Computed values

1. PdIr [R-3m, #166], -1.2% (0001) biaxial strain: PBEsol D(E) averaged from about 0.2 eV below to about 0.2 eV above E_F 1.267 states/eV per atom, average Fermi velocity 4.028 10⁵ m/s, strain energy per atom 8.075 meV atom⁻¹, average in-plane stress (tensile positive) -7.641 GPa
2. Ge2SbGaTe5 [P3m1], +3% biaxial strain in the (0001) plane: rev-vdW-DF2 (remark: doubtful) D(E) averaged from about 0.2 eV below to about 0.2 eV above E_F 0.226 states/eV per atom
3. WRuP₂I₂ [P-6m2, #187]: PBE D(E) averaged from about 0.2 eV below to about 0.2 eV above E_F 0.824 states/eV per atom
4. TiWN [P3m1, #156], uniaxial ε_[0001] = +3%, ε_⊥ = 0: PBE D(E) averaged from about 0.2 eV below to about 0.2 eV above E_F 0.472 states/eV per atom, average Fermi velocity 4.995 10⁵ m/s, strain energy per atom 14.09 meV atom⁻¹, longitudinal stress in uniaxial tension (+) or compression (−) 11.94 GPa
5. hcp Co [P63/mmc], -4.5% biaxial strain in the (0001) plane: PBE D(E) averaged from about 0.2 eV below to about 0.2 eV above E_F 0.933 states/eV per atom, average Fermi velocity 3.467 10⁵ m/s, spin polarization near E_F -66.92 %, largest local magnetic moment (spin contribution) 1.580 μB, strain energy per atom 77.25 meV atom⁻¹, average in-plane stress (tensile positive) -27.74 GPa [observed: unstrained Co (P63/mmc): ordered moment = 1.71 μB (powder, for Co)]
6. WHfO₄ [Cmmm, #65]: r2SCAN D(E) averaged from about 0.2 eV below to about 0.2 eV above E_F 0.746 states/eV per atom
7. W₄Ag [Fmmm, #69], +1.2% (001) biaxial strain: PBE D(E) averaged from about 0.2 eV below to about 0.2 eV above E_F 0.562 states/eV per atom, strain energy per atom 6.861 meV atom⁻¹, average in-plane stress (tensile positive) 5.441 GPa
8. TlAuBi₂ [P4/mmm, #123]: PBE D(E) averaged from about 0.2 eV below to about 0.2 eV above E_F 0.529 states/eV per atom